First-principles data

PW91 gives a Mn-for-Li substitution in trigonal LiNa2F3 in #164 (substituted fraction x = 1/4) (remark: doubtful: it includes the strain energy of another functional's geometry) a substitution energy E_sub of 4.61 eV.
r2SCAN gives the (11-20) hexagonal Ag2Th surface in #191 (12.0 Å thin film) a calculated energy gap of 0.00 eV.
PET-OMAD-S (machine-learned potential) predicts that a neutral vacancy on the Re sublattice in hexagonal Re3As2S3 in #189 (24-atom supercell, referenced to the pure elements) has an E_f of -0.75 eV.
vdW-DF-cx predicts that the (100) surface of Mg4ZnS5 in C2/m (15.9 Å film) has an ionization potential of 4.91 eV.
PBE+D3(BJ) gives a sheet of TaSnS2Se2 in Pm (2 layers) a cleaving energy of 0.43 J/m^2.
PBEsol gives orthorhombic InAlSc3N5 in #44 (remark: doubtful: the cell and its end members may not have kept one structure) an energy of mixing ΔE_mix (reference states: Sc3In2N5 and Sc3Al2N5, both in space group Immm) of 35.85 meV per atom.
HSE06 gives the (110) zinc-blende gallium antimonide surface (8.8 Å thin film) an ionization potential of 4.92 eV. In experiments on it, the ionisation energy is 4.91 eV ((110) face).
PBE+D3(BJ) gives a nanosheet of monoclinic MoNbSe4 in #8 (2 layers thick) a mean NN distance of 2.547 Å, a geometric thickness (center to center of the outermost atoms) of 9.649 Å and an average layer spacing d_avg of 6.222 Å.